Calculated properties

formula  symmetry  system  functional  remark  result  lab value
Pt  Fm-3m  -  GGA-PBE  -  elastic constant C44 76.37 GPa; Poisson's ratio (Hill average) 0.383; longitudinal speed of sound in a polycrystal 4.024 km/s; transverse speed of sound in a polycrystal 1.751 km/s; elastic Debye temperature 235.2 K  C44 77 GPa (extrapolated to 0 K), Poisson's ratio 0.39 (298 K), longitudinal speed of sound 4075 m/s (fcc), transverse speed of sound 1730 m/s (293 K), Debye temperature 240 K (calorimetric, low-temperature limit)
Zn2HfPbO6  R3  -  SevenNet-0 (machine-learned potential)  -  energy of formation -1.85 eV per atom  -
cubic Rb3Sb  Fm-3m  -  r2SCAN meta-GGA  -  lattice constant a 8.851 Å; density 3.622 g/cm³; mean distance to the nearest neighbour 3.833 Å  a = 8.84 Å (BiF3 type); Rb3Sb (cubic): density 3.64 g/cm³ (X-ray density)
Al8TaTi3  Imm2  +2% biaxial strain parallel to (010)  GGA-PBE  -  density of states within about 0.4 eV of the Fermi level 0.486 states/eV per atom  -
C2S4Zn  P2_1/c  -0.5% uniaxial strain parallel to [001]  r2SCAN+D3(BJ)  -  volume 18.4 Å³ per atom  -
osbornite (NTi)  -  +1% biaxial strain parallel to (001)  PET-MAD-S 1.6 (machine-learned potential)  -  lowest optical phonon at the zone centre (negative if imaginary) 507.3 cm⁻¹  -
Fe2Ni5  R-3m  +1.5% biaxial strain parallel to (11-20)  GGA-PBEsol  -  lattice constant c 43.17 Å; density 8.894 g/cm³; mean distance to the nearest neighbour 2.432 Å; shortest distance from Fe to its first shell of neighbours 2.432 Å; longest distance from Fe to its first shell of neighbours 2.623 Å; strain normal to the (11-20) plane -1.063 %  -
In2AlPSb2  C2/m  -  GGA-PBE  -  density of states within about 0.4 eV of the Fermi level 0.317 states/eV per atom  -
Hf2PtS5Se  -  2D form, in-plane uniaxial ε = +2%, ⊥ shortest lattice translation  HSE06@PBE  -  calculated band gap 1.84 eV  -
AlGa2N4Y  Pm  +1.6% uniaxial strain parallel to [100]  DFT-LDA  -  energy relative to the unstrained cell 1.625 meV/atom; uniaxial stress, positive in tension 2.795 GPa  -
MnNi3  P4/mmm  +1.6% uniaxial strain along [001]  r2SCAN meta-GGA  -  net moment 0.00 μB per atom  unstrained MnNi3 (Cu3Au type, Pm-3m): saturation moment per atom 1.1 μB (0 K, ordered)
Li2NbO6Ta  C2  -  GGA-PBE  -  mean electron mass 1.71 electron masses  -
Bi2GeSe2Te2  -  2D form  HSE06 hybrid DFT  -  calculated band gap 1.01 eV  -
BaCu2LaO6  P4/mmm  -  AM05  -  calculated band gap 0.00 eV  -
BaCaHf2O6  P4/mmm  -  GGA-PBE  without LO-TO splitting  top optical phonon 788 cm⁻¹  -
Ba2CaO9Ti3  Amm2  -0.75% biaxial strain parallel to (001)  GGA-PBEsol  -  mean electron mass 0.75 electron masses  -
AlAsGaP  Pmm2  +2.4% biaxial strain parallel to (010)  r2SCAN meta-GGA  -  hole mass (harmonic mean over directions) 0.240 m_e; energy relative to the unstrained cell 13.45 meV/atom; mean in-plane stress, positive in tension 4.036 GPa  -
CdTe2Zn  P-4m2  -1% uniaxial strain parallel to [100]  GGA-PBEsol  -  lattice constant c 6.359 Å; density 5.828 g/cm³; mean distance to the nearest neighbour 2.680 Å; shortest distance from Cd to its first shell of neighbours 2.792 Å; longest distance from Cd to its first shell of neighbours 2.794 Å; mean transverse strain 0.311 %  -
Al2Rh  P4/mmm  -  revPBE  -  elastic constant C13 69.23 GPa; elastic constant C33 303.2 GPa; elastic constant C44 55.47 GPa  -
WMoSe2Te2  P-6m2  -0.5% biaxial strain in the (0001) plane  rev-vdW-DF2  -  hole mass (harmonic mean over directions) 0.815 m_e; energy relative to the unstrained cell 0.723 meV/atom; mean in-plane stress, positive in tension -0.946 GPa  -
Al2LaLuO6  I-42m  -  GGA-PBE  -  volume 10.5 Å³ per atom  -
Be2ClN2Y  P-6m2  -0.8% biaxial strain parallel to (0001)  GGA-PBEsol  doubtful  hole mass (harmonic mean over directions) 1.105 m_e  -
MgO2Zn  P3m1  -  GGA-PBEsol  without LO-TO splitting  top optical phonon 536 cm⁻¹  -
Sr  Im-3m  +0.8% biaxial strain in the (001) plane  GGA-PBEsol  -  volume 51.3 Å³ per atom  unstrained Sr (Fm-3m): volume 56.32 Å³/atom (diffraction)
W3Mo5N8  Cm  +1.5% uniaxial strain along [001], other dimensions held  GGA-PBE  -  calculated band gap 0.00 eV  -
HfN4Nb2Zr  Pmm2  +1% biaxial strain parallel to (001)  r2SCAN meta-GGA  -  longest distance from Nb to its first shell of neighbours 2.258 Å; strain normal to the (001) plane -0.575 %  -
PbSb2Te4  I-4m2  -  HSEsol  -  calculated band gap 0.00 eV  -
rock-salt NZr  -  -  PET-OMat-S (machine-learned potential)  -  shear modulus (Hill average) 128.3 GPa; Young's modulus (Hill average) 326.4 GPa; Poisson's ratio (Hill average) 0.271; longitudinal speed of sound in a polycrystal 7.538 km/s; transverse speed of sound in a polycrystal 4.222 km/s; elastic Debye temperature 608.8 K  shear modulus 157 GPa (cubic rocksalt), Young's modulus 510 GPa (fcc), Poisson's ratio 0.25, Debye temperature 515 K (calorimetric, heat capacity)
Ca2CdHgS4  P3m1  -  PBE+D3  -  mean electron mass 0.16 electron masses  -
CdHg2Te5Zn2  Imm2  +2.25% uniaxial strain parallel to [100]  GGA-PBEsol  -  longest distance from Zn to its first shell of neighbours 2.680 Å; mean transverse strain -0.725 %  -
O6PbSr2Ti  P4/mmm  -  PW91  -  volume 14.1 Å³ per atom  -
CGeSi2  P3m1  -  GGA-PBE  -  density of states within about 0.2 eV of the Fermi level 0.166 states/eV per atom  -